Simulation summary

Crystal	Space group	Case	Method	Result	expt.
Cd4HgS4Te	Cm, no. 8	biaxially strained by +1.6% in the (001) plane	mBEEF	calculated smallest direct gap 0.701 eV	-
alpha-CO	-	pressurized to 1.5 GPa	DFT-LDA	calculated smallest direct gap 5.408 eV	-
CN	Pnnm, no. 58	-	DFT (PBEsol)	calculated smallest direct gap 4.526 eV	-
Lu2Zr2S7	Fd-3m, no. 227	at the lattice parameters of La2Zr2S7	CAM-B3LYP	calculated smallest direct gap 4.308 eV	-
BaBiAlS4	C2/m, no. 12	-	HSE06 hybrid DFT	calculated smallest direct gap 2.339 eV	-
vacancy-ordered double perovskite Cs2PtI6	-	biaxially strained by -0.75% in the (111) plane	HSE06@PBE	calculated smallest direct gap 1.273 eV	unstrained Cs2PtI6 (Fm-3m): optical gap = 1.3 eV (powder, UV-vis-NIR with integrating sphere)
CaTaNO2	Imma	-	HSE06 hybrid DFT	calculated smallest direct gap 1.519 eV; hole mass (harmonic mean over directions) 0.363 m_e	CaTaNO2 (perovskite, Pnma): optical gap = 2.4 eV (powder, 298 K, diffuse reflectance onset)
LaGeO2Br	I4mm	-	HSE06 hybrid DFT	calculated smallest direct gap 3.952 eV	-